{"formula": "tetragonal ScCrGa2", "sg": "P4/mmm", "xc": "MACE-MPA-0 (machine-learned potential)", "remark": "not the ground state", "lowest zone-center optical phonon frequency (negative if imaginary) [cm⁻¹]": 115.3}
{"formula": "B2 AuZn", "sg": "Pm-3m", "xc": "LDA", "atomic volume [Å³/atom]": 15, "experiment": "volume = 15.48 Å³/atom (diffraction)"}
{"formula": "trigonal ordered In0.25Ga0.75Se0.75S0.25", "sg": "P3m1", "case": "-1% biaxial strain in the (0001) plane", "xc": "optB88-vdW", "CBM effective mass [m_0]": 0.12}
{"formula": "tetragonal ZrSi6C7", "sg": "I-4m2", "xc": "GFN1-xTB (tight binding)", "atomic volume [Å³/atom]": 12}
{"formula": "orthorhombic MnFe2", "sg": "Cmme", "case": "+2.4% biaxial strain in the (100) plane, other dimensions held", "xc": "GGA-PBEsol", "density of electronic states g(E) within roughly 0.2 eV on either side of the Fermi level [states/eV per atom]": 1.253, "DOS spin polarization near EF [%]": 49.17, "maximum site-projected spin moment [Bohr magnetons]": 2.268, "strain energy Es [meV per atom]": 17.66, "average in-plane normal stress (+ tensile, − compressive) [GPa]": 10.45}
{"formula": "alpha-silicon nitride", "xc": "PBE0@PBE", "calculated minimum vertical band gap [eV]": 6.870, "experiment": "optical gap = 5.6 eV (powder, diffuse reflectance edge)"}
{"formula": "HfCl4", "sg": "P2/c", "case": "-0.5% uniaxial strain along [001]", "xc": "HSE06@PBE", "calculated minimum vertical band gap [eV]": 5.412}
{"formula": "rock-salt barium sulphide", "sg": "Fm-3m", "xc": "GGA-PBE", "enthalpy of formation [eV per atom]": -2.1, "experiment": "formation enthalpy = -460 kJ/mol (298 K)"}
{"formula": "monoclinic HfWMo2N4", "sg": "P2/m", "case": "+0.5% biaxial strain in the (100) plane", "xc": "SevenNet-l3i5 (machine-learned potential)", "atomic volume [Å³/atom]": 11}
{"formula": "Zn2Sn2Se3Te3", "sg": "Cm", "xc": "PET-OMat-S (machine-learned potential)", "remark": "doubtful: it includes the strain energy of another functional's geometry", "enthalpy of formation [eV per atom]": -0.2}
{"formula": "monoclinic GaB4N3As2", "sg": "Cm", "xc": "r2SCAN+D3(BJ)", "hole effective mass mh* harmonically averaged over directions [m_0]": 0.498}
{"formula": "tetragonal RhNiAs", "sg": "P4/nmm", "xc": "GGA-PBEsol", "atomic volume [Å³/atom]": 13, "experiment": "volume = 12.93 Å³/atom (diffraction)"}
{"formula": "Ge2SbAlS5", "case": "sheet, +1.6% biaxial strain in its plane", "xc": "GGA-PBEsol", "calculated VBM–CBM gap [eV]": 0.7}
{"formula": "hexagonal ordered Al0.25Ga0.75BNP", "sg": "P-6m2", "case": "+3% biaxial strain in the (0001) plane, other dimensions held", "xc": "PBE+D3(BJ)", "remark": "doubtful: the gap is so narrow that the bands may be inverted", "hole effective mass mh* harmonically averaged over directions [m_0]": 1.138}
{"formula": "W2CGe", "sg": "P63/mmc", "xc": "r²SCAN", "density of electronic states g(E) within roughly 0.2 eV on either side of the Fermi level [states/eV per atom]": 0.441}
{"formula": "GeSi3", "sg": "P3m1", "case": "+3% biaxial strain in the (0001) plane, other dimensions held", "xc": "GGA-PBE", "mean nearest-neighbour distance [angstrom]": 2.427, "minimum first-shell distance around Ge [angstrom]": 2.462, "d_max from Ge to its first coordination shell [angstrom]": 2.466}
{"formula": "orthorhombic ordered GdGa0.5Al2.5", "sg": "Cmcm", "xc": "PBE+U", "enthalpy of formation [eV per atom]": -0.4}
{"formula": "trigonal CdMn2Te3", "sg": "P-3m1", "xc": "r²SCAN", "density of electronic states g(E) within roughly 0.4 eV on either side of the Fermi level [states/eV per atom]": 0.081, "maximum site-projected spin moment [Bohr magnetons]": 4.355}
{"formula": "B2NP", "sg": "P3m1", "case": "+1% uniaxial strain along [1-100]", "xc": "GGA-PBEsol", "strain energy Es [meV per atom]": 1.128, "longitudinal stress in uniaxial tension (+) or compression (−) [GPa]": 4.175}
{"formula": "tetragonal K2OsCl5Br", "sg": "I4mm", "case": "-1.5% biaxial strain in the (001) plane", "xc": "SevenNet-l3i5 (machine-learned potential)", "strain energy Es [meV per atom]": 0.501, "average in-plane normal stress (+ tensile, − compressive) [GPa]": -0.194}
{"formula": "monoclinic ordered W0.25Mo0.75", "sg": "P2/m", "case": "+1.5% uniaxial strain along [100]", "xc": "EAM (force field)", "strain energy Es [meV per atom]": 3.419, "longitudinal stress in uniaxial tension (+) or compression (−) [GPa]": 4.570}
{"formula": "monoclinic ScVMo2", "sg": "P2/m", "case": "+1.5% biaxial strain in the (010) plane", "xc": "LDA", "density of electronic states g(E) within roughly 0.2 eV on either side of the Fermi level [states/eV per atom]": 1.002, "mean carrier speed at the Fermi energy [10⁵ m/s]": 3.779}
{"formula": "hexagonal stannic oxide (SnO2)", "sg": "P6222", "xc": "PBE0@PBE", "calculated VBM–CBM gap [eV]": 4.4, "experiment": "SnO2 (tetragonal, P42/mnm): band gap = 3.6 eV"}
{"formula": "rhombohedral ordered MgSn0.5Si0.5O3", "sg": "R3", "xc": "GGA-PBE", "ρ [g/cm^3]": 4.702, "mean nearest-neighbour distance [angstrom]": 1.898, "cell parameter a [angstrom]": 5.086, "unit-cell parameter c [angstrom]": 13.78, "mean distance d_avg of the 6 nearest atoms from the Sn site [angstrom]": 2.090}